DFT results

Co8 In1 Mn4 Zn3 (No. 221) was studied in MACE-MPA-0 (machine-learned potential), where its formation energy equals 0.01 eV per atom.

Within r2SCAN, Ag2 Hg2 Pd3 (No. 15) is found to have a formation energy of -0.14 eV per atom.

Br6 Cr1 Cs2 Li1 (No. 164) was studied in vdW-DF2 (remark: doubtful: it includes the strain energy of another functional's geometry), where its formation energy equals -1.69 eV per atom.

N1 Ta1 W1 (No. 156) was studied in PBEsol, where its formation energy equals -0.47 eV per atom.

Within MACE-MPA-0 (machine-learned potential), La1 Te4 Tl5 (No. 12) is found to have a formation energy of -0.64 eV per atom.

Within r2SCAN, WO2 (Pbcn) is found to have a formation energy of -2.05 eV per atom. Measurements on WO2 (P21/c) find a formation enthalpy of -589.6 kJ/mol, or -2.037 eV/atom (298 K, Kubaschewski thermochemical tables).

Within rev-vdW-DF2, HfTi2Te2Se4 (C2/c) is found to have a formation energy of -1.04 eV per atom.

Within PBEsol, In2 N5 Sc2 Y1 (No. 160) is found to have a formation energy of -1.12 eV per atom.